Calculated properties

Crystal; Symmetry; System; experiment; Theory; Theoretical bandgap energy [eV]
tetragonal KLaSn2O6; P4/mmm, No. 123; -; -; PBEsol; 1.56
tetragonal Sc2Ru3Ni3C2; P-4m2, No. 115; +1% biaxial strain in the (001) plane; -; r2SCAN; 0.00
Fe; Im-3m; spins ferromagnetic; Fe (Im-3m): band gap 0 eV (a metal, no gap); PBEsol; 0.00
triclinic Hf2TiNbO8; P1, No. 1; -; -; r2SCAN; 0.00
WO3; Pm-3m; -; WO3 (P21/c): band gap 2.8 eV (approximate); HSE06@PBE; 2.13
Zn3STe2; Cm; -3% biaxial strain in the (010) plane; -; PBE+D3; 0.79
rhombohedral Hf2Ta3C5; R-3m, No. 166; -; -; optB88-vdW; 0.00
Sb6STe8; -; ultrathin sheet, +0.8% biaxial strain in its plane; -; HSE03; 0.76